First-principles data

| compound | space group | system | theory | remark | result | experiment |
|---|---|---|---|---|---|---|
| Sr2LaCu9 | C2/m | neutral lanthanum antisite on the strontium site (LaSr), cell size N_atoms = 36 | HISS | - | N(E) within ~0.4 eV of E_F 0.404 states/eV per atom | - |
| (10-10) La3RhPt2In3 surface | P-62m | 6.6 Å thin film | hybrid DFT (HSE06) | - | calculated band gap 0.00 eV | - |
| Y2SnC | R-3m | - | DFT (LDA) | - | N(E) within ~0.4 eV of E_F 0.350 states/eV per atom | - |
| 3R-silver aluminate | - | copper at the aluminum position (CuAl), 1 in every 7 substituted | hybrid DFT (HSE06) | doubtful | calculated largest energy gap near the Fermi level 1.764 eV | undoped AgAlO2 (3-layer polytype, R-3m): band gap 3.2 eV (powder, diffuse reflectance) |
| Au4InSi | P-1 | - | DFT-PBEsol | - | volume 18.5 Å^3/atom | - |
| La2Pt3GaSi4 | C222 | Sr substituting for La, 1 in 6 | DFT (r2SCAN) | - | substitutional energy 1.16 eV | - |
| post-perovskite magnesium metagermanate | - | - | DFT (r2SCAN) | - | cell length a 2.810 angstrom; unit cell dimension b 9.333 angstrom; lattice constant c 6.931 angstrom | - |
| (11-20) VCo2NiSi5 surface | P3m1 | 5.6 Å thin film | hybrid DFT (HSE06) | doubtful: it includes the strain energy of another functional's geometry | surface energy per unit area 2.14 J m⁻² | - |
| RbCN5O2 | P1 | - | DFT (r2SCAN) | - | cell length a 5.162 angstrom; unit cell dimension b 6.545 angstrom; lattice constant c 8.806 angstrom | - |
| MgNi6P4 | P-6m2 | - | DFT-PBEsol | - | formation enthalpy -0.61 eV per atom | - |
| TiMn7In | Imm2 | - | DFT (r2SCAN) | doubtful: it includes the strain energy of another functional's geometry | enthalpy of mixing ΔH_mix from the I4/mmm end members Ti8In and Mn8In -259.7 meV/atom | - |
| La6YSe8 | I4/mmm | neutral selenium vacancy (VSe) (6-fold site), cell size N_atoms = 30 | DFT (r2SCAN) | - | N(E) within ~0.4 eV of E_F 0.477 states/eV per atom | - |